Calculated properties

According to DFT (r2SCAN), a (001) slab of Ga₃Rh₄Zn₂ (space group I4/mmm) has a vacuum work function of 3.17 eV.
At the DFT (r2SCAN) level, the (10-12) surface of Nb4As3N (space group P63/mmc) shows a vacuum work function of 4.00 eV.
At the DFT (PBEsol) level, the (11-24) surface of BaCuGe (space group P63/mmc) shows a vacuum work function of 3.03 eV.
According to r2SCAN+rVV10, a (021) slab of K₂P₂Pd (space group Cmcm) has a vacuum work function of 2.22 eV.
At the DFT (PBEsol) level, a (112̄0) slab of WC-type BOs shows a vacuum work function of 5.00 eV.
In the lab, Ca2N (R-3m) shows a work function of 3.5 eV (photoemission). According to DFT (r2SCAN), a (0001) slab of Ca₂N (space group R3̄m) has a vacuum work function of 3.55 eV.
According to r2SCAN+rVV10, a (110) slab of Si₄TaW (space group P4/mmm) has a vacuum work function of 4.24 eV.
According to DFT (r2SCAN), the (310) surface of Ta13Nb2 (space group P42/mnm) has a vacuum work function of 4.04 eV.
According to DFT (r2SCAN), the (001) surface of Ti2Ag5B2 (space group Pmmn) has a vacuum work function of 4.10 eV.
According to DFT (r2SCAN), a (001) slab of ordered Zr₀.₂₅Ti₀.₇₅ (space group Pmmn) has a vacuum work function of 3.65 eV.
According to DFT (r2SCAN), the (001) surface of HfCuSi (space group Pnma) has a vacuum work function of 4.56 eV.
At the DFT (r2SCAN) level, a (111) slab of Fe₂NiSi (space group Fm3̄m) shows a vacuum work function of 4.21 eV.
According to DFT (r2SCAN), a (111) slab of AuCu3-type LaSn₃ has a vacuum work function of 3.61 eV.
According to DFT (r2SCAN), a (100) slab of AsIr₄Si₃ (space group Cmc2₁) has a vacuum work function of 5.06 eV.
According to DFT (r2SCAN), a (201) slab of BBeTa (space group C2/m) has a vacuum work function of 4.57 eV.
At the DFT (r2SCAN) level, the (10-14) surface of La2YMg2 (space group R-3m) shows a vacuum work function of 3.24 eV.